Calculated properties

Sb$_2$AsSe$_2$ (C2/m); r2SCAN+D4; phononic thermal conductivity κ$_{ph}$ parallel to the crystallographic a axis at room temperature from the BTE at the r2SCAN level: 0.74 W/(m K); lattice thermal conductivity along the b axis at room temperature (BTE, r2SCAN): 3.51 W/(m K); phonon thermal conductivity along the c axis at room temperature from r2SCAN Boltzmann transport calculations: 0.98 W/(m K); fractional four-phonon contribution to the inverse lifetime of heat-carrying phonons at room temperature from Boltzmann transport theory at the r2SCAN level: 14.7 %; phonon mean-free-path at a normalised accumulated thermal conductivity of 0.5 at room temperature (Peierls–Boltzmann equation, r²SCAN): 20.8 nm; average LTC at room temperature excluding isotope scattering, from r2SCAN Boltzmann transport calculations: 1.80 W/(m K)
CuAlSiSe$_4$ (I$\bar{4}$), temperature: 300; r²SCAN; phonon thermal conductivity along the c axis at room temperature from r2SCAN Boltzmann transport calculations: 7.21 W/(m K)
rock-salt scandium phosphide (Fm$\bar{3}$m); r²SCAN; ΔE$_f$: -1.69 eV per atom [experiment: formation enthalpy -343 kJ/mol (298 K, Knudsen effusion at 1767-2209 K)]
La$_2$ZnO$_4$ (Pnma); r2SCANh; electronic contribution to the dielectric constant: 3.65; wavenumber of the lowest optical phonon at the Γ point: 51 cm^-1; maximum zone-center phonon frequency with LO-TO splitting: 683 cm^-1
NbMo2O6 (P42/mnm); HSE (remark: without spin-orbit coupling); minimum vertical separation between the two lowest conduction bands near the CBM (HSE06, up to 5 eV): 0.50 eV
BeCdGe$_2$P$_4$ (I$\bar{4}$); Boltzmann equation in the hybrid HSE06; ratio of coherences' conductivity κ$_C$ to total lattice thermal conductivity at room temperature (Boltzmann equation, HSE06): 0.26 %; ratio of maximum to minimum directional lattice thermal conductivity at room temperature from the Boltzmann transport equation with HSE06: 1.17; min. principal κ$_L$ (300 K, BTE, HSE06): 19.40 W/(m K); average fractional linewidth Γ/ω at room temperature from the HSE06 phonon BTE: 0.44 %; Tr(κ$_{ph}$)/3 at room temperature at the HSE06 level: 21.5 W/(m K)
NdTa$_3$O$_9$ (P2$_1$/m), gap: G0W0; G0W0 from r2SCAN (remark: 4f levels left out); calculated smallest direct gap from G₀W₀, neglecting the electron–hole interaction: 4.54 eV
Mg3ZnO4 (Pm-3m); HSE; calculated band gap: 4.21 eV
Y$_3$RuI$_3$ (P2$_1$/m); Meep, on r2SCAN; ER of the wire-grid polarizer (WGP) at 365 nm: 16.3 dB; WGP transmittance at 365 nm: 70 %
Na$_3$PaO$_4$ (I4/mmm); HSE; calculated minimum direct energy gap: 5.39 eV; crystal density: 5.53 g/cm^3; energy above the convex hull of competing phases: -39 meV per atom
Mg2RhAl4Ge2 (I4/mmm); r²SCAN; lowest principal value of ρ$_e$-ph at room temperature from the r2SCAN functional: 21.87 uOhm cm
Fe$_8$Ir (I4/mmm); r2SCAN, for the best-conducting or the mean polarisation (remark: above a zero of ε1 at 2.54 eV that is too damped to count); lowest plasmon energy (best-conducting or mean polarization): 15.69 eV